Crystal; Space group; System; measured; Theory; Remark; Result
beta-tin; I41/amd, no. 141; -; -; PBEsol; -; density of states N(E) averaged over approximately EF ± 0.4 eV 0.472 states/eV per atom
SnSi3C2Ge2; Cm, no. 8; ε_biax = +1% in the (010) plane, all other strains zero; -; PBE; -; computed band gap 0.0 eV
BaSrZr2O6; P4/mmm, no. 123; ε_biax = +1.5% in the (001) plane, all other strains zero; -; rigid-ion Morse (force field); -; "E_strain 8.866 meV atom⁻¹; average in-plane stress (tensile positive) 6.227 GPa"
Mn2RhGa; P4/mmm, no. 123; -; -; PET-OMat-S (machine-learned potential); without LO-TO splitting; maximum zone-center phonon frequency (no LO-TO splitting) 248 cm-1
Ba3BPO7; P63mc, no. 186; +1.5% [0001] uniaxial strain; "unstrained Ba3BPO7 (hexagonal, P63mc): density = 4.883 g/cm³ (calculated from X-ray cell); unstrained Ba3BPO7 (P63mc): a = 5.49, c = 14.755 Å"; r2SCAN; -; "unit cell dimension a 5.503 Å; c-axis length 14.92 Å; density ρ 4.802 g cm⁻³; mean NN distance 1.781 Å; d_min(O–first shell) 1.391 Å; distance from oxygen to the furthest atom in its first coordination sphere 1.542 Å"
In7AlP2As6; Pm, no. 6; pressurized to 4 GPa; -; HSE03; -; computed band gap 0.9 eV
Mg5ZnSe6; R3, no. 146; -; -; PBE; without LO-TO splitting; maximum zone-center phonon frequency (no LO-TO splitting) 291 cm-1
ZrTa8AlC6; P-6m2; -; -; MACE-MPA-0 (machine-learned potential); -; formation enthalpy -0.6 eV atom⁻¹
HfTiZr2S8; I-42m, no. 121; -; -; MACE-MPA-0 (machine-learned potential); -; average volume per atom 21 Å³/atom
InGa5N6; Cm, no. 8; ε_biax = +2% in the (001) plane, all other strains zero; -; HSE06@PBE; -; computed Eg^dir 1.962 eV
ZnV3O7; R-3, no. 148; -; -; r2SCAN; -; net spin moment 0.0 μB per atom
MoSeTe; P-6m2, no. 187; -; -; PET-OMat-S (machine-learned potential); doubtful: it includes the strain energy of another functional's geometry; formation enthalpy -0.4 eV atom⁻¹
In6Sb5Bi; P-4m2, no. 115; -; -; HSE06; -; computed band gap 0.0 eV
HfCoGa5; P4/mmm, no. 123; -; -; optB86b-vdW; -; density of states N(E) averaged over approximately EF ± 0.2 eV 0.368 states/eV per atom
cotunnite-type calcium hydride; Pnma, no. 62; -; density = 1.9 g/cm³ (298 K), a = 5.97, b = 3.602, c = 6.834 Å (150 K, diffraction, on the paper's own axes); PBEsol; -; "density ρ 2.040 g cm⁻³; mean NN distance 2.269 Å; unit cell dimension a 5.808 Å; cell length b 3.532 Å; c-axis length 6.683 Å; mean bond length between the Ca site and its 9 nearest neighbours 2.373 Å"
β-sodium disulfide; -; biaxially strained by -0.5% in the (0001) plane; -; PBEsol; doubtful; static k value 8
Sn4Ge9Si3; P3m1; +3% uniaxial strain along [0001]; -; PBEsol; -; "E_strain 8.436 meV atom⁻¹; σ (uniaxial, tension positive) 3.473 GPa"
Pb2ZnSSe2; Cm, no. 8; -; -; PBE; -; formation enthalpy -0.5 eV atom⁻¹
ZrS2; -; sheet, -1.5% uniaxial strain along a shortest lattice vector; -; LDA; -; ionization energy 6.4 eV
MgCuPBr; P4/mmm, no. 123; -; -; PET-OMat-S (machine-learned potential); -; formation enthalpy -0.3 eV atom⁻¹
HgZnS2; P3m1, no. 156; -; -; SevenNet-0 (machine-learned potential); -; "Hill-averaged shear modulus GH 17.83 GPa; polycrystalline Young's modulus (Hill) 48.30 GPa; elastic stiffness coefficient c11 79.04 GPa; elastic stiffness coefficient c12 45.18 GPa; elastic stiffness coefficient c13 37.95 GPa; elastic stiffness coefficient c33 98.08 GPa"
SnGe; P63mc, no. 186; +0.8% [11-20] uniaxial strain; -; GFN1-xTB (tight binding); without LO-TO splitting; maximum zone-center phonon frequency (no LO-TO splitting) 235 cm-1
SbAlN2; Cm; -; -; HSE06@PBE; -; computed band gap 1.9 eV
Sn2CSi5; Cmm2; -0.75% uniaxial strain along [010]; -; PBEsol; -; "E_strain 0.460 meV atom⁻¹; σ (uniaxial, tension positive) -0.911 GPa"
Cd5S2Se2Te; I-4m2, no. 119; -; -; PBEsol; -; "unit cell dimension a 4.300 Å; c-axis length 30.19 Å; density ρ 5.425 g cm⁻³; mean NN distance 2.599 Å; d_min(S–first shell) 2.551 Å; distance from sulfur to the furthest atom in its first coordination sphere 2.556 Å"
phenacite-type germanium nitride; -; biaxially strained by +3% in the (0001) plane; -; PBE; -; average electron effective mass 0.21 m_e
GaAlAsSb; Pmm2, no. 25; +2% uniaxial deformation along [100], cell otherwise fixed; -; mBJ; -; computed Eg^dir 0.877 eV
Sc4AlGaN6; C2/m, no. 12; -; -; PBE; -; mean bond length between the Ga site and its 6 nearest neighbours 2.173 Å
beta-silicon nitride; -; biaxially strained by +1.2% in the (0001) plane; unstrained Si3N4 (amorphous): band gap = 5.0 eV (approximate value); PBE; -; computed band gap 4.3 eV
RbLiF2; C2/c, no. 15; +1% [100] uniaxial strain; -; HSE06@PBE; -; computed Eg^dir 8.625 eV
SrCO3 (strontium carbonate); Pnma, no. 62; -; -; PBE; -; computed Eg^dir 4.677 eV
In2S3; -; sheet; -; PBEsol; -; computed band gap 1.7 eV